Simulation summary

We ran DFT (r2SCAN) on N incorporated on the S sublattice (N_S) (site 1 of 4) in HgMg4ZnS4Se2 (space group Cm, #8) (1 in 8) and found that its lattice parameter along the a axis is 21.33 Å, its cell parameter along the b axis is 3.891 Å, its unit cell dimension c is 6.549 Å, its ⟨d⟩ from the doped site to its 4 NNs is 2.008 Å and its change in cell volume per atom is -4.756 %.
Experiment gives BaAg2SnSe4 (I222) a = 7.115, b = 7.499, c = 8.338 Å (298 K, diffraction, on the paper's own axes) and a density of 5.88 g/cm³ (orthorhombic, X-ray density). We ran DFT (PBE) on BaAg2SnSe4 (space group I222, #23) and found that its lattice parameter along the a axis is 7.149 Å, its cell parameter along the b axis is 7.716 Å, its unit cell dimension c is 8.589 Å, its crystallographic density D_x is 5.521 g/cm^3, its ⟨d_NN⟩ is 2.683 Å and its shortest interatomic contact is 2.566 Å.
We ran DFT (PBE) on Al2PAs (space group P-4m2) and found that its lattice parameter along the a axis is 3.972 Å and its unit cell dimension c is 5.616 Å.
When K incorporated on the Sr sublattice (K_Sr) in B2 SrCd (1 in 16) is calculated with DFT (r2SCAN), the lattice parameter along the a axis is 4.049 Å, the ⟨d⟩ from the doped site to its 8 NNs is 3.579 Å and the change in cell volume per atom is 0.667 %.
Experimentally, ZnS (P63mc) has a = 3.85, c = 6.29 Å (wurtzite) and a density of 4.09 g/cm³ (wurtzite 2H, X-ray density). When 2H-ZnS is calculated with DFT (PBEsol), the lattice parameter along the a axis is 3.783 Å, the unit cell dimension c is 6.211 Å, the crystallographic density D_x is 4.203 g/cm^3, the ⟨d_NN⟩ is 2.320 Å and the average distance d_avg from Zn to the 4 nearest atoms is 2.321 Å.
When WTaS2Se2 (space group P3m1) is calculated with PBE+D3(BJ), the lattice parameter along the a axis is 3.290 Å and the unit cell dimension c is 12.35 Å.
When Mg incorporated on the Au sublattice (Mg_Au) in Ba2AgAuBi2 (space group P-6m2, #187) (1 in 4) is calculated with DFT-LDA, the lattice parameter along the a axis is 4.895 Å, the unit cell dimension c is 8.852 Å, the ⟨d⟩ from the doped site to its 3 NNs is 2.870 Å and the change in cell volume per atom is -0.181 %.
When Cd substituting for Al in AgAlO2 (space group P63/mmc) (1 in 8) is calculated with DFT (PBEsol), the lattice parameter along the a axis is 2.940 Å, the unit cell dimension c is 12.19 Å, the ⟨d⟩ from the doped site to its 6 NNs is 2.145 Å and the change in cell volume per atom is 4.160 %.
When Cd substituting for In in NaInF4 (space group R-3m) (1 in 4) is calculated with DFT (PBEsol), the lattice parameter along the a axis is 3.833 Å, the unit cell dimension c is 18.13 Å, the ⟨d⟩ from the doped site to its 8 NNs is 2.276 Å and the change in cell volume per atom is 0.083 %.
When Nb2O5 (monoclinic) is measured, the density is 4.6 g/cm³. We ran DFT (r2SCAN) on Nb2O5 (space group Pmmn, #59) and found that its lattice parameter along the a axis is 3.821 Å, its cell parameter along the b axis is 12.93 Å, its unit cell dimension c is 3.969 Å, its crystallographic density D_x is 4.501 g/cm^3, its ⟨d_NN⟩ is 1.858 Å and its shortest interatomic contact is 1.781 Å.
When LaIr2 (Fd-3m) is measured, a = 7.688 Å (C15 Cu2Mg type). We ran DFT (PBEsol) on cubic Laves phase LaIr2 and found that its lattice parameter along the a axis is 7.640 Å.
When ordered Hf0.6Zr0.4N (space group C2/m, #12) is calculated with DFT (r2SCAN), the lattice parameter along the a axis is 5.562 Å, the cell parameter along the b axis is 3.211 Å and the unit cell dimension c is 13.33 Å.
We ran DFT (PBE) on Fe incorporated on the Zn sublattice (Fe_Zn) in ordered Mg0.5Zn0.5O (space group R3m, #160) (under +3% of biaxial strain in the (0001) plane ({111} on the underlying cubic axes), 1 in 7) and found that its lattice parameter along the a axis is 3.369 Å, its unit cell dimension c is 15.61 Å, its ⟨d⟩ from the doped site to its 4 NNs is 2.013 Å and its change in cell volume per atom is 0.113 %.
When PtAuSn8 (space group C222) is calculated with DFT (PBEsol), the lattice parameter along the a axis is 6.449 Å, the cell parameter along the b axis is 11.55 Å, the unit cell dimension c is 6.498 Å, the crystallographic density D_x is 9.209 g/cm^3, the ⟨d_NN⟩ is 2.799 Å and the shortest interatomic contact is 2.788 Å.
When ordered Ge0.625Si0.375 (space group P3m1, #156) is calculated with DFT (PBEsol), the lattice parameter along the a axis is 3.945 Å and the unit cell dimension c is 12.92 Å.
We ran DFT (PBE) on Cl substituting for Se (site 1 of 2) in Zn3SSe2 (space group P3m1) (1 in 8) and found that its lattice parameter along the a axis is 4.006 Å, its unit cell dimension c is 9.862 Å, its ⟨d⟩ from the doped site to its 4 NNs is 2.619 Å and its change in cell volume per atom is 2.229 %.
When N incorporated on the O sublattice (N_O) (site 3 of 5) in Sc4Y2O9 (space group R3, #146) (5.56% N) is calculated with DFT (PBEsol), the lattice parameter along the a axis is 5.965 Å, the unit cell dimension c is 17.17 Å, the ⟨d⟩ from the doped site to its 3 NNs is 2.348 Å and the change in cell volume per atom is 0.344 %.
When P incorporated on the O sublattice (P_O) in paratellurite (TeO2) (1 in 16) is calculated with DFT (PBE), the lattice parameter along the a axis is 5.082 Å, the unit cell dimension c is 7.769 Å, the mean separation between the doped site and its nearest neighbour (NN) is 2.484 Å and the change in cell volume per atom is 6.101 %.
We ran DFT (PBE) on ordered Sn0.125Ge0.875 (space group I-42m, #121) and found that its lattice parameter along the a axis is 5.896 Å and its unit cell dimension c is 11.68 Å.
In experiments on NiMnSb (F-43m), a = 5.903 Å (bulk). We ran DFT (PBEsol) on C1b NiMnSb and found that its lattice parameter along the a axis is 5.819 Å.
When Pb incorporated on the In sublattice (Pb_In) in ScInAlN3 (space group P3m1, #156) (under -1.5% of biaxial strain in the (0001) plane, 1 in 4) is calculated with DFT (PBEsol), the lattice parameter along the a axis is 3.075 Å, the unit cell dimension c is 7.783 Å, the ⟨d⟩ from the doped site to its 6 NNs is 2.359 Å and the change in cell volume per atom is 1.555 %.
When Ga incorporated on the Si sublattice (Ga_Si) (next to 5 Si and 5 W) in TaW3Si8 (space group Fmmm, #69) (1 in 16) is calculated with DFT (PBE), the lattice parameter along the a axis is 6.486 Å, the cell parameter along the b axis is 6.498 Å, the unit cell dimension c is 15.99 Å, the ⟨d⟩ from the doped site to its 10 NNs is 2.674 Å and the change in cell volume per atom is 0.830 %.
When CoAuAl3 (space group P3m1, #156) is calculated with DFT-LDA, the lattice parameter along the a axis is 4.091 Å, the unit cell dimension c is 5.078 Å, the crystallographic density D_x is 7.601 g/cm^3, the ⟨d_NN⟩ is 2.444 Å and the shortest interatomic contact is 2.392 Å.
We ran DFT (r2SCAN) on I incorporated on the Se sublattice (I_Se) (site 5 of 5) in ordered Cd0.2Zn0.8Se (space group Cm, #8) (1 in 15) and found that its lattice parameter along the a axis is 7.048 Å, its cell parameter along the b axis is 4.070 Å, its unit cell dimension c is 17.29 Å, its ⟨d⟩ from the doped site to its 4 NNs is 2.942 Å and its change in cell volume per atom is 2.878 %.